At the PET-OMat-S (machine-learned potential) level, tetragonal Na₂SiMoN₄ in I4̄ shows a second-order elastic constant C44 of 64.33 GPa, a Poisson's ratio (Voigt–Reuss–Hill average) of 0.247, a speed of sound (longitudinal, polycrystalline) of 6.573 km s⁻¹, a S-wave velocity of the polycrystalline material of 3.812 km s⁻¹ and a Debye temperature (elastic) of 525.4 K.
At the PET-OMAD-S (machine-learned potential) level, rhombohedral Ga₅Al₂As₃Sb₄ in R3m shows a second-order elastic constant C44 of 27.02 GPa, a Poisson's ratio (Voigt–Reuss–Hill average) of 0.267, a H_V (empirical estimate) of 4.487 GPa, a speed of sound (longitudinal, polycrystalline) of 4.306 km s⁻¹, a S-wave velocity of the polycrystalline material of 2.427 km s⁻¹ and a Debye temperature (elastic) of 270.6 K.
According to GGA-PBEsol, tetragonal NaGaTe₂ in I4/mcm (on the lattice of InGaTe2) has a second-order elastic constant C44 of 9.99 GPa and a Poisson's ratio (Voigt–Reuss–Hill average) of 0.347.
At the MACE-MPA-0 (machine-learned potential) level, Ti2MnFeCu2Al2 in P-4m2 shows a second-order elastic constant C44 of 87.22 GPa, a Poisson's ratio (Voigt–Reuss–Hill average) of 0.290, a speed of sound (longitudinal, polycrystalline) of 5.803 km s⁻¹, a S-wave velocity of the polycrystalline material of 3.156 km s⁻¹ and a Debye temperature (elastic) of 443.5 K.
According to CHGNet 0.3.0 (machine-learned potential), tetragonal Np₂Pd₂In in P4/mbm (remark: not the ground state; doubtful: it relaxed to a cell whose proportions differ from the given one's by over 8%) has a second-order elastic constant C44 of 17.02 GPa, a Poisson's ratio (Voigt–Reuss–Hill average) of 0.428, a speed of sound (longitudinal, polycrystalline) of 3.084 km s⁻¹, a S-wave velocity of the polycrystalline material of 1.095 km s⁻¹ and a Debye temperature (elastic) of 130.9 K.
According to MACE-MPA-0 (machine-learned potential), tetragonal Y₅NiTe₄ in I4/m (on the lattice of Y5NiSe4) has a second-order elastic constant C44 of 22.17 GPa, a Poisson's ratio (Voigt–Reuss–Hill average) of 0.335, a speed of sound (longitudinal, polycrystalline) of 4.919 km s⁻¹, a S-wave velocity of the polycrystalline material of 2.448 km s⁻¹ and a Debye temperature (elastic) of 282.7 K.
At the PET-OMat-S (machine-learned potential) level, rhombohedral V₉Re₄ in R3̄m shows a second-order elastic constant C44 of 57.99 GPa, a Poisson's ratio (Voigt–Reuss–Hill average) of 0.360, a speed of sound (longitudinal, polycrystalline) of 5.412 km s⁻¹, a S-wave velocity of the polycrystalline material of 2.531 km s⁻¹ and a Debye temperature (elastic) of 353.5 K.
According to r2SCAN meta-GGA, CoIn2 in Fm-3m (remark: doubtful: a missing or small moment may come from starting with too little spin, or none) has a second-order elastic constant C44 of 36.75 GPa.
At the GGA-PBEsol level, MgAu2Ga in Fm-3m shows a second-order elastic constant C44 of 34.75 GPa and a Poisson's ratio (Voigt–Reuss–Hill average) of 0.445.
At the SevenNet-0 (machine-learned potential) level, Cu4ZrS4 in I-42m shows a second-order elastic constant C44 of 26.11 GPa, a Poisson's ratio (Voigt–Reuss–Hill average) of 0.351, a speed of sound (longitudinal, polycrystalline) of 4.927 km s⁻¹, a S-wave velocity of the polycrystalline material of 2.359 km s⁻¹ and a Debye temperature (elastic) of 296.4 K.
According to PBEsol+D3(BJ), body-centered cubic Sr has a second-order elastic constant C44 of 17.26 GPa and a Poisson's ratio (Voigt–Reuss–Hill average) of 0.250. Experimentally, Sr (α (A1), Fm-3m) has a Poisson's ratio of 0.28 (298 K).
At the SOGGA level, tetragonal BaTiS₃ in P4mm (remark: doubtful) shows a second-order elastic constant C44 of 39.77 GPa, a Poisson's ratio (Voigt–Reuss–Hill average) of 0.280, a speed of sound (longitudinal, polycrystalline) of 5.653 km s⁻¹, a S-wave velocity of the polycrystalline material of 3.127 km s⁻¹ and a Debye temperature (elastic) of 374.5 K.
According to PET-OMat-S (machine-learned potential), trigonal Nb₃CrAl₂B₂ in P3m1 (on the lattice of Nb3CrAl2C2) has a second-order elastic constant C44 of 139.8 GPa, a Poisson's ratio (Voigt–Reuss–Hill average) of 0.258, a speed of sound (longitudinal, polycrystalline) of 7.188 km s⁻¹, a S-wave velocity of the polycrystalline material of 4.104 km s⁻¹ and a Debye temperature (elastic) of 563.7 K.
According to PET-OMat-S (machine-learned potential), tetragonal CoAu₆Al in P4/mmm (remark: not the ground state) has a second-order elastic constant C44 of 27.62 GPa, a Γ-point frequency of the computational cell's topmost phonon branch of 169.5 cm^-1, a Poisson's ratio (Voigt–Reuss–Hill average) of 0.434, a speed of sound (longitudinal, polycrystalline) of 3.151 km s⁻¹, a S-wave velocity of the polycrystalline material of 1.079 km s⁻¹ and a Debye temperature (elastic) of 142.4 K.
According to MACE-MPA-0 (machine-learned potential), RuGe2 in P4/mmm (on the lattice of RuSi2) has a second-order elastic constant C44 of 53.15 GPa, a Poisson's ratio (Voigt–Reuss–Hill average) of 0.364, a speed of sound (longitudinal, polycrystalline) of 6.737 km s⁻¹, a S-wave velocity of the polycrystalline material of 3.119 km s⁻¹ and a Debye temperature (elastic) of 432.1 K.
At the SevenNet-l3i5 (machine-learned potential) level, SrLa2TaO6 in R-3 shows a second-order elastic constant C44 of 24.21 GPa, a Poisson's ratio (Voigt–Reuss–Hill average) of 0.328, a speed of sound (longitudinal, polycrystalline) of 4.262 km s⁻¹, a S-wave velocity of the polycrystalline material of 2.159 km s⁻¹ and a Debye temperature (elastic) of 285.7 K.
At the PET-MAD-S 1.6 (machine-learned potential) level, rhombohedral KCuF₆ in R3̄ shows a second-order elastic constant C44 of 4.62 GPa, a Poisson's ratio (Voigt–Reuss–Hill average) of 0.356, a speed of sound (longitudinal, polycrystalline) of 3.214 km s⁻¹, a S-wave velocity of the polycrystalline material of 1.519 km s⁻¹ and a Debye temperature (elastic) of 213.2 K.
At the MACE-MPA-0 (machine-learned potential) level, hexagonal NaLuTe₂ in P6₃/mmc shows a second-order elastic constant C44 of 7.12 GPa, a Poisson's ratio (Voigt–Reuss–Hill average) of 0.277, a speed of sound (longitudinal, polycrystalline) of 2.770 km s⁻¹, a S-wave velocity of the polycrystalline material of 1.540 km s⁻¹ and a Debye temperature (elastic) of 161.2 K.
According to rigid-ion Morse (force field), Mg2GeO4 in P-3m1 has a second-order elastic constant C44 of 53.79 GPa, a Poisson's ratio (Voigt–Reuss–Hill average) of 0.307, a speed of sound (longitudinal, polycrystalline) of 6.684 km s⁻¹, a S-wave velocity of the polycrystalline material of 3.529 km s⁻¹ and a Debye temperature (elastic) of 521.8 K. Measurements on Mg2GeO4 (Pnma) find a transverse speed of sound of 4.22 km/s (polycrystal, 98.3% dense, 293 K, ultrasonic). Measurements on Mg2GeO4 (olivine structure, Pnma) find a longitudinal speed of sound of 7.4 km/s (polycrystal, bulk density 4.028 g/cm3).
At the PET-OMat-S (machine-learned potential) level, Co4NiAg3 in R-3m shows a second-order elastic constant C44 of 49.41 GPa, a Poisson's ratio (Voigt–Reuss–Hill average) of 0.325, a speed of sound (longitudinal, polycrystalline) of 4.760 km s⁻¹, a S-wave velocity of the polycrystalline material of 2.421 km s⁻¹ and a Debye temperature (elastic) of 339.2 K.
At the GGA-PBEsol level, K2CdSnCl6 in R3 (on the lattice of K2CdSnBr6) shows a second-order elastic constant C44 of -15.70 GPa.
According to PET-OMat-S (machine-learned potential), SnPb2STe2 in P-3m1 has a second-order elastic constant C44 of 35.63 GPa, a Poisson's ratio (Voigt–Reuss–Hill average) of 0.285, a speed of sound (longitudinal, polycrystalline) of 3.118 km s⁻¹, a S-wave velocity of the polycrystalline material of 1.709 km s⁻¹ and a Debye temperature (elastic) of 179.3 K.
At the PET-OMat-S (machine-learned potential) level, Co2AgCu in P4mm shows a second-order elastic constant C44 of 72.12 GPa, a Poisson's ratio (Voigt–Reuss–Hill average) of 0.332, a speed of sound (longitudinal, polycrystalline) of 4.688 km s⁻¹, a S-wave velocity of the polycrystalline material of 2.350 km s⁻¹ and a Debye temperature (elastic) of 334.8 K.
According to MACE-MPA-0 (machine-learned potential), tetragonal K₂HfTaO₆ in P4/mmm has a second-order elastic constant C44 of 66.43 GPa, a Poisson's ratio (Voigt–Reuss–Hill average) of 0.267, a speed of sound (longitudinal, polycrystalline) of 6.348 km s⁻¹, a S-wave velocity of the polycrystalline material of 3.577 km s⁻¹ and a Debye temperature (elastic) of 493.4 K.
According to SevenNet-l3i5 (machine-learned potential), tetragonal Cr₂Co₃ in I4/mmm has a second-order elastic constant C44 of 139.6 GPa, a Poisson's ratio (Voigt–Reuss–Hill average) of 0.354, a speed of sound (longitudinal, polycrystalline) of 6.687 km s⁻¹, a S-wave velocity of the polycrystalline material of 3.176 km s⁻¹ and a Debye temperature (elastic) of 482.3 K.
At the PET-OMat-S (machine-learned potential) level, tetragonal MgCoAu₂B in P4/mmm shows a second-order elastic constant C44 of 16.46 GPa, a Poisson's ratio (Voigt–Reuss–Hill average) of 0.388, a speed of sound (longitudinal, polycrystalline) of 3.959 km s⁻¹, a S-wave velocity of the polycrystalline material of 1.695 km s⁻¹ and a Debye temperature (elastic) of 232.5 K.
According to SevenNet-l3i5 (machine-learned potential), hexagonal MoPt₇ in P6̄m2 has a second-order elastic constant C44 of 61.96 GPa, a Poisson's ratio (Voigt–Reuss–Hill average) of 0.377, a speed of sound (longitudinal, polycrystalline) of 4.266 km s⁻¹, a S-wave velocity of the polycrystalline material of 1.898 km s⁻¹ and a Debye temperature (elastic) of 254.7 K.
At the SevenNet-l3i5 (machine-learned potential) level, rhombohedral WTi₅ZrN₇ in R3m shows a second-order elastic constant C44 of 86.19 GPa, a Poisson's ratio (Voigt–Reuss–Hill average) of 0.357, a speed of sound (longitudinal, polycrystalline) of 7.269 km s⁻¹, a S-wave velocity of the polycrystalline material of 3.431 km s⁻¹ and a Debye temperature (elastic) of 532.2 K.
According to SevenNet-l3i5 (machine-learned potential), tetragonal Ba₃NiN₂O in P4/mmm has a second-order elastic constant C44 of 16.13 GPa, a Poisson's ratio (Voigt–Reuss–Hill average) of 0.330, a speed of sound (longitudinal, polycrystalline) of 3.946 km s⁻¹, a S-wave velocity of the polycrystalline material of 1.989 km s⁻¹ and a Debye temperature (elastic) of 236.3 K.
At the DFT-LDA level, β-PdCu shows a second-order elastic constant C44 of 117.1 GPa and a Poisson's ratio (Voigt–Reuss–Hill average) of 0.374.
According to MACE-MPA-0 (machine-learned potential), rhombohedral CaB₂GeO₆ in R3̄ has a second-order elastic constant C44 of 47.39 GPa, a Poisson's ratio (Voigt–Reuss–Hill average) of 0.268, a speed of sound (longitudinal, polycrystalline) of 7.625 km s⁻¹, a S-wave velocity of the polycrystalline material of 4.293 km s⁻¹ and a Debye temperature (elastic) of 652.6 K.
At the PET-OMat-S (machine-learned potential) level, rhombohedral MgHg₆Se₅Te₂ in R3m shows a second-order elastic constant C44 of 11.95 GPa, a Poisson's ratio (Voigt–Reuss–Hill average) of 0.339, a speed of sound (longitudinal, polycrystalline) of 2.857 km s⁻¹, a S-wave velocity of the polycrystalline material of 1.412 km s⁻¹ and a Debye temperature (elastic) of 148.4 K.